{"formula": "Rh3YC", "sg": "Pm-3m", "case": "ε = +3% along [111], all other strain components zero", "xc": "DFT (PBEsol)", "calculated E_gap [eV]": 0.00}
{"formula": "ordered GaSe0.5S0.5", "case": "two-dimensional structure", "xc": "HSE06 hybrid DFT", "calculated E_gap [eV]": 3.20}
{"formula": "platinum diselenide", "case": "two-dimensional structure, uniaxial strain of +4% in the sheet plane, transverse to the shortest primitive vector", "xc": "DFT-LDA", "calculated E_gap [eV]": 1.14}
{"formula": "Zn3S2Se", "sg": "P3m1", "xc": "r2SCAN0+D4", "calculated E_gap [eV]": 3.44}
{"formula": "MoWS2Se2", "sg": "P-6m2", "xc": "GW (G₀W₀@PBEsol)", "calculated E_gap [eV]": 1.04, "experimental value": "MoWS2Se2 (alloy, P63/mmc): optical gap 1.74 eV (nanostructure, UV-Vis absorbance)"}
{"formula": "ordered AlAs0.75Sb0.25", "sg": "R3m", "xc": "DFT (PBE)", "calculated E_gap [eV]": 0.74}
{"formula": "Bi2Mn3Cr3", "sg": "P-6m2", "xc": "DFT (PBEsol)", "calculated E_gap [eV]": 0.00}
{"formula": "ScGe2SbTe5", "sg": "P3m1", "xc": "HSE06 hybrid DFT", "calculated E_gap [eV]": 0.65}
{"formula": "Ru9Pt", "sg": "P-6m2", "case": "at 1.5 GPa", "xc": "SCAN", "calculated E_gap [eV]": 0.00}
{"formula": "Mo3WS4Te4", "sg": "Pm", "case": "ε_biax = +1.5% in the (001) plane", "xc": "r2SCAN+D3(BJ)", "calculated E_gap [eV]": 0.00}
{"formula": "tetragonal zirconia", "case": "(001) in-plane biaxial strain of +2%, no out-of-plane cell relaxation", "xc": "GW (G₀W₀@PBE)", "calculated E_gap [eV]": 5.09, "experimental value": "unstrained ZrO2 (tetragonal, P42/nmc): band gap 5.8 eV"}
{"formula": "ZrLi5P3", "sg": "C2/c", "xc": "DFT-LDA", "calculated E_gap [eV]": 0.84}